- CdHgS2 (R3m, #160): PET-OMAD-S (machine-learned potential) C44 13.65 GPa, Hill-averaged Poisson ratio 0.380, longitudinal sound velocity vl (polycrystalline) 3.578 km/s, S-wave velocity of the polycrystalline material 1.572 km/s, Debye temperature from elastic constants 180.7 K
- CsCl-type CuY: GGA-PBE C44 36.58 GPa, Hill-averaged Poisson ratio 0.285, longitudinal sound velocity vl (polycrystalline) 4.411 km/s, S-wave velocity of the polycrystalline material 2.421 km/s, Debye temperature from elastic constants 290.8 K; vs measured: C44 = 32.3 GPa (300 K, experiment quoted from Morris et al. 2004), Poisson's ratio = 0.3 (from measured elastic constants); CuY (Pnma): Debye temperature = 260 K (calorimetric, calorimetry 2-80 K)
- graphite (C) (P63/mmc), +1.5% biaxial strain in the (0001) plane: rev-vdW-DF2 C44 13.63 GPa, E_strain 14.20 meV atom⁻¹, average in-plane stress (tensile positive) 17.34 GPa, Hill-averaged Poisson ratio 0.167; vs measured: unstrained C (graphite, P63/mmc): C44 = 4 GPa (velocity of sound), Poisson's ratio = 0.31 (polycrystal, 298 K, isotropic graphite, extrapolated to zero porosity)
- Ru5Ir (R32): SevenNet-l3i5 (machine-learned potential) C44 95.45 GPa, Hill-averaged Poisson ratio 0.367, longitudinal sound velocity vl (polycrystalline) 5.665 km/s, S-wave velocity of the polycrystalline material 2.600 km/s, Debye temperature from elastic constants 361.6 K
- α2-Ti3Ga: GGA-PBEsol C44 59.63 GPa, max. Γ phonon freq. (computed cell) 289.9 cm-1, Hill-averaged Poisson ratio 0.310, longitudinal sound velocity vl (polycrystalline) 5.969 km/s, S-wave velocity of the polycrystalline material 3.133 km/s, Debye temperature from elastic constants 416.8 K; vs measured: Debye temperature = 430 K (polycrystal, calorimetric, specific heat)
- Ta2Be (I4/mcm): PET-OMAD-S (machine-learned potential) C44 119.2 GPa, Hill-averaged Poisson ratio 0.259, longitudinal sound velocity vl (polycrystalline) 4.628 km/s, S-wave velocity of the polycrystalline material 2.639 km/s, Debye temperature from elastic constants 358.5 K
- CaZn2P2 (P-3m1): PET-OMAD-S (machine-learned potential) C44 36.99 GPa, Hill-averaged Poisson ratio 0.244, longitudinal sound velocity vl (polycrystalline) 5.603 km/s, S-wave velocity of the polycrystalline material 3.261 km/s, Debye temperature from elastic constants 407.2 K
- wurtzite InN (P63mc): GGA-PBEsol C44 47.66 GPa, Hill-averaged Poisson ratio 0.325, Vickers hardness predicted by an empirical model 8.119 GPa, longitudinal sound velocity vl (polycrystalline) 5.488 km/s, S-wave velocity of the polycrystalline material 2.794 km/s, Debye temperature from elastic constants 373.6 K; vs measured: Vickers hardness = 11.2 GPa, Debye temperature = 674 K (300 K); InN (P63mc): C44 = 55 GPa (film, grazing-incidence inelastic x-ray scattering)
- LaIrSi3 (I4mm, #107): PET-OMAD-S (machine-learned potential) C44 62.82 GPa, Hill-averaged Poisson ratio 0.308, longitudinal sound velocity vl (polycrystalline) 4.997 km/s, S-wave velocity of the polycrystalline material 2.630 km/s, Debye temperature from elastic constants 336.2 K; vs measured: Debye temperature = 385 K (BaNiSn3-type tetragonal, ceramic, calorimetric, low-temperature heat capacity fit)
- Ni2AgGe (Fm-3m, #225): GGA-PBEsol C44 15.64 GPa, Hill-averaged Poisson ratio 0.474, longitudinal sound velocity vl (polycrystalline) 4.390 km/s, S-wave velocity of the polycrystalline material 0.974 km/s, Debye temperature from elastic constants 141.9 K
- bct indium: r²SCAN C44 8.29 GPa, direction-averaged Drude plasma frequency 10.88 eV, free-carrier plasma energy in the ab plane 11.11 eV, intraband plasma energy for polarisation parallel to the c axis 10.40 eV, ρ0λ averaged over transport directions 7.037 10⁻¹⁶ Ω m², ab-plane ρ × λ 6.721 10⁻¹⁶ Ω m²; vs measured: C44 = 6.6 GPa (tetragonal), plasma energy = 10.9 eV (unrestricted Drude plus two-Lorentz fit)
- LiH (lithium hydride) (Fm-3m, #225): GGA-PBE C44 48.88 GPa, Hill-averaged Poisson ratio 0.076, longitudinal sound velocity vl (polycrystalline) 10.69 km/s, S-wave velocity of the polycrystalline material 7.241 km/s, Debye temperature from elastic constants 1176 K; vs measured: C44 = 46.04 GPa (single crystal, 298 K, natural Li isotopes, adiabatic), Poisson's ratio = 0.089 (powder, ultrasonic pulse-echo), longitudinal speed of sound = 10.67 km/s (polycrystal, 298 K, 6Li isotope, ultrasound), transverse speed of sound = 7.18 km/s (polycrystal, 298 K, 6Li isotope, ultrasound), Debye temperature = 1190 K (calorimetric, 7LiH, low-temperature value)